According to DFT-r2SCAN, SrFe2O2S2 [P-3m1, no. 164] has a volume of 19.1 Å³/atom.

At the DFT-r2SCAN level, UTi4N5 (uranium titanium nitride) [R-3m, no. 166] shows an energy of formation of -1.83 eV/atom.

According to r2SCAN+U, FeF2 [I-42d] has a density of 3.46 g/cm³ and an energy above competing phases of 258 meV/atom. In experiments on FeF2 (rutile, P42/mnm), the density is 4.28 g/cm³.

At the r2SCAN+rVV10 level, NdPdSb2 (neodymium palladium antimonide) [P4/nmm, no. 129] shows an energy given off on taking up N2 of 1.15 eV per molecule.

According to DFT-PBE, K2LiVSe4 [Fddd] has a calculated least direct gap of 1.12 eV.

At the r2SCAN+U level, K2Mn3V2O8(CO3) [P63/m, no. 176] shows a volume of 13.8 Å³/atom. When K2Mn3V2O8(CO3) (P63/m) is measured, the volume is 13.81 Å³/atom (293 K, diffraction).

According to r2SCAN+U, CrVBr4 (chromium vanadium bromide) [C2/c, no. 15] has a volume of 27.2 Å³/atom.

According to DFT-r2SCAN, Na5Ag2F8 [Cmmm] has an energy of formation of -2.38 eV/atom.

At the DFT-HSE06 level, lithium aluminum disulfide [R-3m, no. 166] shows a calculated band gap of 3.51 eV.

According to DFT-r2SCAN, SrTcN3 (strontium technetium nitride) [C2/c, no. 15] has a net moment of 0.00 μB/atom.

At the DFT-r2SCAN level, K2NaTi3Se8 (potassium sodium titanium selenide) [R-3m, no. 166] shows a net moment of 0.00 μB/atom.

According to r2SCAN+rVV10, GdCu2I4Br [I4/m] has an energy of formation of -0.92 eV/atom.

At the a learned potential, quasi-harmonic to first order, on a structure that the potential relaxed and DFT didn't level, V8O (vanadium oxide) [P42/mnm, no. 136] shows a thermal expansion along c at 300 K by a learned potential of 4.6 10⁻⁶/K.

At the HSEsol level, Na2Be2AsP [P4mm, no. 99] shows a volume of 16.2 Å³/atom.

At the r2SCAN+U+rVV10 level, Mn2ZrW2I14 [C2] shows an energy of formation of -0.61 eV/atom.

At the DFT-r2SCAN level, V2SiS4 [Pmna] shows a density of 3.78 g/cm³, an energy above competing phases of 160 meV/atom and a cohesive energy of 4.63 eV/atom.

According to DFT-PBE, EuB2C2 [I4/mcm] has an energy of formation of -0.38 eV/atom.

According to DFT-HSE06, RbLu3Au2O6 (rubidium lutetium gold oxide) [R-3m, no. 166] has a calculated band gap of 3.60 eV.

According to r2SCAN+rVV10, Li2SeBr6 [R-3] has an energy of formation of -0.86 eV/atom.

At the r2SCAN+D4 level, hypochlorous acid [I-4, no. 82] shows a volume of 21.1 Å³/atom.

At the DFT-r2SCAN level, Ba4Fe3TiO12 (barium iron titanium oxide) [Cm, no. 8] shows a density of 6.03 g/cm³ and an energy above competing phases of 10 meV/atom.

According to DFT-r2SCAN, intermetallic Y3Cu4Sn4 [Immm, no. 71] has a net moment of 0.00 μB/atom.

At the r2SCAN+rVV10 level, K3O(N3) [Cc, no. 9] shows a net moment of 0.00 μB/atom.

At the DFT-r2SCAN level, full-Heusler Co2MnAl shows an energy of formation of -0.36 eV/atom. As measured, Co2MnAl (alloy, Pm-3m) has a formation enthalpy of -110.4 kJ/mol (298 K, high-temperature direct synthesis calorimetry).

At the r2SCAN+rVV10 level, Cu2TcO3 [C2/m] shows a net moment of 0.00 μB/atom.

At the DFT-r2SCAN level, LaRh2P2 (lanthanum rhodium phosphide) [P4/nmm, no. 129] shows a net moment of 0.00 μB/atom.

According to PBEsol, Reuss's bound at 300 K, rock-salt tin telluride has a Reuss bulk modulus at 300 K by PBEsol of 43.9 GPa. In the lab, SnTe (Fm-3m) shows a bulk modulus of 44.7 GPa (cubic, single crystal, 150 K, from single-crystal elastic constants).

At the r2SCAN+U level, RbMnCl3 [P63/mmc] shows a volume of 27.2 Å³/atom.

At the DFT-PBE level, Ag2ZnSiS4 [Pc, no. 7] shows a net moment of 0.00 μB/atom.

At the r2SCAN+rVV10 level, Na3VCl6 (sodium vanadium chloride) [P21/c, no. 14] shows a largest atomic moment of 1.73 μB, a magnetisation of 0.00 T and a lead of parallel spins over the best other order of -3 meV per magnetic atom.

According to DFT-HSE06, arsenopyrite-type RuSbTe [P21/c, no. 14] has a calculated band gap of 1.51 eV. Measurements on it find a band gap of 0.5 eV.

According to r2SCAN+U, TiVO4 (titanium vanadium oxide) [I41md, no. 109] (remark: the magnetic order is undecided) has a largest atomic moment of 0.82 μB, a magnetisation of 0.19 T and a lead of parallel spins over the best other order of 1 meV per magnetic atom.